- ordered Sn₀.₅Ge₀.₅O₂ (P2₁/c, no. 14), (001) facet, 10.3 Å thick layer: DFT-PBE mean nearest-neighbour distance 1.884 Å, separation of the film's two opposite outermost atomic planes 9.637 Å, shortest interatomic distance 1.769 Å
- WSSe, neutral tungsten vacancy (V_{W}) in a sheet, 36-atom simulation cell: DFT (LDA) (remark: doubtful) VBM depth below vacuum 5.15 eV
- Cs2TiBrI2Cl3 (Cm): HSE06+D3(BJ)-ATM theoretical band gap 1.60 eV
- SnGe₂Te₃ (Cm, no. 8): DFT-PBE average volume per atom 29.7 Å³/atom
- ordered Sn₀.₁₂₅Si₀.₈₇₅ (Cmm2, no. 35), neutral silicon vacancy (V_{Si}) (site 2 of 5), supercell of 24 atoms, under tin-rich conditions: DFT (LDA) (remark: doubtful: it includes the strain energy of another functional's geometry) energy of formation 2.28 eV
- FePt₂Hg (P4/mmm, no. 123), (110) facet, 6.1 Å thick layer: DFT-PBE magnetic moment 0.95 μ_B/atom
- Ge₅SiP₆, two-dimensional crystal: PW91 VBM depth below vacuum 5.68 eV
- LiGaS2 (Pmn21), (100) surface, 13.3 Å film: DFT-PBEsol VBM depth below vacuum 6.05 eV
- rutile-type RuO₂: DFT-PBE average volume per atom 10.8 Å³/atom; vs expt.: volume 10.45 Å³/atom (diffraction)
- ordered LiAl₀.₇₅Ga₀.₂₅O₂ (C2, no. 5): DFT-PBE heat of formation -2.57 eV atom⁻¹
- schafarzikite-type ZnSb₂O₄, neutral lithium at an interstitial site (Liᵢ), 28-atom cell, chemical potentials of the pure elements: revPBE (remark: doubtful: it includes the strain energy of another functional's geometry) energy of formation 0.05 eV
- alpha-Fe, (111) facet, 4.0 Å thick layer: DFT-PBEsol magnetic moment 2.61 μ_B/atom
- RbNaH2O2 (Pm), N substituting for O (6-fold site), 1 in 12: DFT-PBEsol (remark: doubtful) highest spin moment of any atom 0.252 μ_B
- TaMo₃S₈ (Pmm2, no. 25), neutral sulfur-on-molybdenum antisite defect (S_{Mo}) (site 2 of 3), 24-atom cell, chemical potentials of the pure elements: DFT (LDA) (remark: doubtful: it includes the strain energy of another functional's geometry) energy of formation 5.33 eV
- Al₂GaBNP₃ (Amm2, no. 38), silicon substitutional on nitrogen (Si_{N}), site fraction 1/4: DFT-PBEsol lattice parameter a 3.519 Å, lattice constant b 7.096 Å, cell length c 10.34 Å, doped-site bond distance d_avg, averaged over the 4 nearest neighbours 2.353 Å, volumetric strain based on volume per atom 3.900 %
- PdNi₅, thin (100)-oriented layer, slab thickness ca. 8 Å, Miller indices {110} in the underlying cubic lattice, Co substitution at the outermost Ni positions: DFT-PBEsol magnetic moment 1.01 μ_B/atom